Computed values

optB88-vdW run on ZrBr₃ (P6₃/mcm), (112̄0) biaxial strain, ε = +2.4% finished: average volume per atom = 31.9 Å³ per atom
optB88-vdW run on SbI₃Cl₈ (P1̄), +0.5% [100] uniaxial strain (remark: doubtful) finished: me* = 2.02 m₀
r²SCAN+rVV10 run on rock-salt TiN (Fm-3m), -0.75% biaxial strain in the (001) plane (remark: without LO-TO splitting) finished: highest optical phonon frequency at Γ = 555 cm-1
CHGNet 0.3.0 (machine-learned potential) run on PtCrO₂ (C2/m), (010) biaxial strain, ε = +1% finished: average volume per atom = 11.8 Å³ per atom
MACE-MPA-0 (machine-learned potential) run on Co₄NbW (F4̄3m) finished: formation energy = -0.06 eV per atom
PBE0@PBE run on SnLiCsN₂ (P4̄m2), (001) biaxial strain, ε = +0.5% finished: calculated energy band gap = 2.17 eV
GGA-PBEsol run on Li₆NAs (P6̄m2) finished: formation energy = -0.44 eV per atom
PET-MAD-S 1.6 (machine-learned potential) run on TaScP₂ (P3̄m1) finished: relative energy vs. the P6̄m2 ordering with 30% heteroatomic pairs = 35.54 meV atom⁻¹
DFT-LDA run on cinnabar-type HgSe finished: average volume per atom = 24.2 Å³ per atom [experiment: HgSe (F-43m): volume = 28.07 Å³/atom (diffraction)]
MACE-MPA-0 (machine-learned potential) run on Ni₂Ru₃ (P3̄m1) finished: formation energy = 0.55 eV per atom
MACE-MPA-0+D3(BJ) (machine-learned potential) run on gamma-InSe (R3m) (remark: without LO-TO splitting) finished: highest optical phonon frequency at Γ = 222 cm-1 [experiment: highest zone-centre phonon = 227 cm⁻¹ (gamma (layered), Raman)]
vdW-DF-cx run on HfZr2Ti2N5 (R3m) finished: N(E) within ~0.2 eV of EF = 0.372 states/eV per atom
GGA-PBEsol run on Sr₄Te₃Se (Pm3̄m) (remark: without LO-TO splitting) finished: highest optical phonon frequency at Γ = 141 cm-1
r²SCAN+D3(BJ) run on CdSnO2 (P4/nmm) finished: me* = 0.46 m₀
GGA-PBE run on tetrataenite (NiFe) finished: N(E) within ~0.2 eV of EF = 0.624 states/eV per atom, ⟨vF⟩ = 4.648 10⁵ m/s, spin polarization near the Fermi level = -29.25 %, maximum site-projected spin moment = 2.565 μ_B [experiment: NiFe (alloy, Fm-3m): ordered moment = 2.6 μB (for Fe, neutron diffuse scattering)]
GGA-PBE run on W₂TaN₃ (P6̄m2), +2% (0001) biaxial strain, out-of-plane dimension fixed finished: N(E) within ~0.2 eV of EF = 0.450 states/eV per atom, strain energy = 19.31 meV atom⁻¹, average in-plane normal stress (+ tensile, − compressive) = 14.64 GPa
r²SCAN run on Ge₂Al₂S₅, 2D sheet (remark: doubtful: it includes the strain energy of another functional's geometry) finished: formation energy = -0.69 eV per atom
EAM (force field) run on fluorite-type Al2Cu (Fm-3m), +1% biaxial strain in the (111) plane, other dimensions held finished: strain energy = 4.212 meV atom⁻¹, average in-plane normal stress (+ tensile, − compressive) = 4.394 GPa
PBE+U run on Li2Mn3TaO8 (R-3m) finished: magnetic moment = 0.00 Bohr magnetons per atom
BLYP+D3 run on wurtzite GaP (P63mc), -2.4% uniaxial strain along [0001], other dimensions held finished: strain energy = 7.339 meV atom⁻¹, axial stress under uniaxial loading (tensile positive) = -4.543 GPa
SevenNet-l3i5 (machine-learned potential) run on Zn₂MgTe₃ (P3m1), at 2 GPa finished: average volume per atom = 29.9 Å³ per atom
GGA-PBE run on Sn₂WFe (P2₁) finished: average volume per atom = 18.2 Å³ per atom
PET-OMat-S+D3(BJ) (machine-learned potential) run on Sb₂Te₃ (R3̄m) finished: C44 = 22.54 GPa, Poisson's ratio from the Hill-averaged bulk and shear moduli = 0.250
SevenNet-0 (machine-learned potential) run on HfTi₂BaO₆ (P4/mmm) finished: average volume per atom = 12.2 Å³ per atom
r²SCAN run on Ba2AlNbO6 (P4/mmm) (remark: doubtful) finished: me* = 0.45 m₀
PET-OMat-S (machine-learned potential) run on TaLi₃Te₄ (Pm3̄m) finished: formation energy = 0.31 eV per atom
GGA-PBE run on Nb₄TaHfN₆ (P3m1) finished: N(E) within ~0.4 eV of EF = 0.242 states/eV per atom
GGA-PBEsol run on cristobalite-type GeO₂ (P4₁2₁2) finished: directionally averaged hole effective mass (harmonic mean) = 2.706 m₀, maximum phonon frequency at Γ (simulation cell) = 907.7 cm-1
PET-OMat-S (machine-learned potential) run on CdZnSeTe (P3m1), +1.5% biaxial strain in the (10-10) plane finished: strain energy = 3.191 meV atom⁻¹, average in-plane normal stress (+ tensile, − compressive) = 1.115 GPa
LAK run on VTa₃C₄ (P2₁/m), (001) biaxial strain, ε = -2% finished: N(E) within ~0.4 eV of EF = 0.344 states/eV per atom
rev-vdW-DF2 run on Sn₃ZnO₄ (P4mm) finished: softest optical mode frequency at q = 0 (negative if unstable) = 30.01 cm-1
HSE06@PBE run on HfSnO4 (P21/c), +2% uniaxial strain along [001] finished: calculated energy band gap = 4.30 eV